compound  symmetry  system  functional  remark  result  experiment
ScMnPt  Amm2, no. 38  -  DFT-PBE  -  maximum atom-resolved spin moment 3.520 μB  -
Na₆Ni₂O₅  P4₂/mnm, no. 136  -  DFT-r2SCAN  -  maximum atom-resolved spin moment 1.360 μB  -
Na2FeO3  Cmc21  -0.5% biaxial strain in the (001) plane  PBE0  -  maximum atom-resolved spin moment 3.279 μB  -
LiFeZr₂O₆  Pmm2, no. 25  at a pressure of 8 GPa  DFT-r2SCAN  -  maximum atom-resolved spin moment 4.068 μB  -
La₂FeAlO₆  P4/mmm, no. 123  -  rSCAN  doubtful  maximum atom-resolved spin moment 3.941 μB  -
barium iron tantalate  P4/mmm, no. 123  (001) biaxial strain, ε = -1%  rev-vdW-DF2+U  not the ground state  maximum atom-resolved spin moment 4.280 μB  -
CsRbNi₂F₈  P4/nmm, no. 129  -  PBE+U  -  maximum atom-resolved spin moment 2.300 μB  -
Mn₄CoNi₃Ge₄  Pm, no. 6  -  DFT-PBE  -  maximum atom-resolved spin moment 3.020 μB  -
Cs₂VW₃O₁₂  Cm, no. 8  -  PBE+U  -  maximum atom-resolved spin moment 0.980 μB  -
LiCr₂InF₈  I422, no. 97  (001) biaxial strain, ε = +1.2%  DFT-PBE  -  maximum atom-resolved spin moment 3.658 μB; strain energy Es 0.742 meV/atom; average in-plane stress (σxx + σyy)/2 (tensile > 0) 1.372 GPa  -
NiAu₃Pb₂  Pmna, no. 53  -  DFT-PBE  -  maximum atom-resolved spin moment 0.320 μB  -
FeCo₂Ga  Cmmm, no. 65  -  DFT-PBEsol  -  maximum atom-resolved spin moment 2.746 μB  -
copper stannate  C2/m, no. 12  -  LDA+U  -  maximum atom-resolved spin moment 0.647 μB  -
La2AlNiO6  P4/mmm  -  DFT-PBEsol  doubtful  maximum atom-resolved spin moment 0.161 μB  -
cobalt metaphosphate  P4₂/mnm, no. 136  -  DFT-PBE  -  maximum atom-resolved spin moment 2.642 μB  -
NaCoCrF₆  P4₂nm, no. 102  -  DFT-r2SCAN  -  maximum atom-resolved spin moment 2.910 μB  -
Cs2CoSiO4  Cmc21  spins ferromagnetic  DFT-HSE06  -  maximum atom-resolved spin moment 2.646 μB  -
Ta2VO6  P42/mnm  spins alternating (001) planes  BLYP  -  maximum atom-resolved spin moment 1.774 μB  -
NiZnV₂O₇  C2, no. 5  -  PBE+U  -  maximum atom-resolved spin moment 1.790 μB  -
double perovskite strontium cobalt tungstate  I4/m, no. 87  -  rSCAN  -  maximum atom-resolved spin moment 2.671 μB  Sr2CoWO6 (P21/c): ordered moment = 2.35 μB (powder, for Co, 4 K, neutron diffraction)
SrCrSbO₄  Pnma, no. 62  -  DFT-r2SCAN  -  maximum atom-resolved spin moment 2.780 μB  -
VAlO3  R3c  spins alternating (0001) planes  DFT (LDA)  -  maximum atom-resolved spin moment 1.609 μB; energy relative to the ferromagnetically initialized configuration 131.1 meV per V atom  -
yttrium chromite  R3̄c, no. 167  -  DFT-r2SCAN  -  maximum atom-resolved spin moment 2.759 μB  YCrO3 (Pnma): ordered moment = 2.96 μB (for Cr, 4.2 K)
Li₂V₃WO₈  C2/c, no. 15  -  DFT-r2SCAN  -  maximum atom-resolved spin moment 1.860 μB  -